Simulation summary

At the PBEsol level, CsMg3CdP3 (Pmm2) shows a theoretical smallest direct gap of 1.430 eV.

According to PET-MAD-S 1.6 (machine-learned potential), Ge2SnS3 (P-3m1) has a shear modulus (Hill average) of 34.17 GPa, a Young's modulus (Hill average) of 85.41 GPa, an elastic constant C11 of 99.13 GPa, an elastic constant C12 of 27.11 GPa, an elastic constant C13 of 43.56 GPa and an elastic constant C33 of 85.27 GPa.

According to r2SCAN, strontium nickel oxide (Sr3NiO4) (Pm-3m) (remark: not the ground state) has a hole mass (harmonic mean over directions) of 0.994 m_e and a largest spin moment on one atom of 1.689 μB.

At the PET-OMAD-S (machine-learned potential) level, ordered SrCuSi0.5Ge1.5 (Amm2) shows a lowest optical phonon at the zone centre (negative if imaginary) of 48.92 cm⁻¹.

At the LAK level, NiAs-type NbS (P63/mmc) (uniaxial strain ∥ [1-100]: +1.5%) shows a density of states within about 0.2 eV of the Fermi level of 0.643 states/eV per atom and a mean Fermi velocity of 5.558 10⁵ m/s.

At the PET-OMat-S (machine-learned potential) level, GaAl2BN4 (P2/m) shows an energy of formation of -0.37 eV per atom.

According to HSE12s, hafnium thallium carbide (Hf2TlC) (P63/mmc) (uniaxial strain ∥ [0001]: -3%) has a density of states within about 0.2 eV of the Fermi level of 0.188 states/eV per atom.

According to HSE06, yttrium indium oxide (Y6In3O2) (I4/mmm) has a volume of 24.6 Å³ per atom.

At the r2SCAN level, lead ruthenium bismuth oxide (Pb2RuBiO6) (Fm-3m) shows a largest spin moment on one atom of 2.096 μB.

At the PBEsol+D3(BJ) level, ordered CaMg0.5Zn1.5Ag2 (P-4m2) shows a density of states within about 0.2 eV of the Fermi level of 0.435 states/eV per atom.

According to r2SCAN, lead zinc telluride (PbZn3Te4) (R3m) has a mean electron mass of 0.50 electron masses.

At the rev-vdW-DF2 level, ordered GeSe0.25S0.75 (Cm) shows a volume of 24.1 Å³ per atom.

According to PET-OMat-S (machine-learned potential), lithium germanide (LiGe2) (R-3m) has an energy of formation of -0.12 eV per atom.

According to PET-OMAD-S (machine-learned potential), intermetallic CaZn (Pm-3m) has an energy of formation of -0.24 eV per atom.

According to HISS, intermetallic Co3Pt3Cu (Cm) has a density of states within about 0.2 eV of the Fermi level of 0.283 states/eV per atom, a spin polarisation near the Fermi level of -18.31 % and a largest spin moment on one atom of 2.349 μB.

According to OFR2, silver gold gallium sulfide (AgAuGa2S8) (P-1) has a density of states within about 0.4 eV of the Fermi level of 0.380 states/eV per atom.

At the SCAN level, HfSn2PtTe8 (P2/m) (remark: doubtful: it includes the strain energy of another functional's geometry) shows an energy of formation of -0.33 eV per atom.

According to r2SCAN, high-pressure clinoenstatite (MgSiO3) (C2/c) (-1% biaxial strain in the (100) plane) has a volume of 9.9 Å³ per atom. In the lab, unstrained MgSiO3 (Pbca) shows a volume of 10.39 Å³/atom (diffraction).

At the LDA level, hafnium tin platinum sulfide (HfSnPt2S8) (P2/m) (remark: doubtful: it relaxed to a cell whose proportions differ from the given one's by over 8%) shows a density of states within about 0.4 eV of the Fermi level of 0.172 states/eV per atom.

At the r2SCAN level, intermetallic FeCo2Ni2 (R3m) (biaxial ε∥ = -1.5%, (0001) plane) shows a density of states within about 0.2 eV of the Fermi level of 0.932 states/eV per atom, a spin polarisation near the Fermi level of -72.45 % and a largest spin moment on one atom of 2.689 μB.

At the PET-OMat-S (machine-learned potential) level, intermetallic Mg2Ni (I4/mcm) shows a lowest optical phonon at the zone centre (negative if imaginary) of 57.10 cm⁻¹.

According to B3LYP, beta-InSe (P63/mmc) has a theoretical band gap of 1.53 eV. Experiment gives it a band gap of 1.28 eV.

At the GW (G0W0 from HSE06) level, LaSH (P-6m2) (P = 12 GPa) shows a theoretical band gap of 3.26 eV.

According to r2SCAN0, zirconium molybdenum oxide (ZrMo2O8) (P-3m1) (P = 1.5 GPa) has a theoretical smallest direct gap of 5.651 eV.

At the MACE-MPA-0 (machine-learned potential) level, cadmium mercury zinc telluride (CdHgZnTe3) (P3m1) (remark: without LO-TO splitting) shows a top optical phonon of 163 cm⁻¹.

According to PBEsol, In2Al5P6As (R3m) has a mean electron mass of 0.34 electron masses.

At the rSCAN level, intermetallic Nb2Co (P-3m1) shows a density of states within about 0.2 eV of the Fermi level of 0.757 states/eV per atom, a spin polarisation near the Fermi level of 25.56 % and a largest spin moment on one atom of 1.573 μB.

At the r2SCAN+D3(BJ)-ATM+SOC level, intermetallic Sr2IrAl2 (C2/m) shows a density of states within about 0.2 eV of the Fermi level of 0.600 states/eV per atom.

According to PBEsol, Li4FeN2 (Immm) (remark: doubtful: this method may have relaxed the cell to another structure than the given one) has a bulk modulus of 47 GPa.

According to r2SCAN, 21R-SiC (P = 4 GPa) has a change in volume of -1.687 %.

At the revPBE0 level, In4PAsSb2 (Pmm2) shows a theoretical band gap of 0.88 eV.

At the HSE06 level, InCuO (P21/m) shows a density of states within about 0.4 eV of the Fermi level of 0.066 states/eV per atom.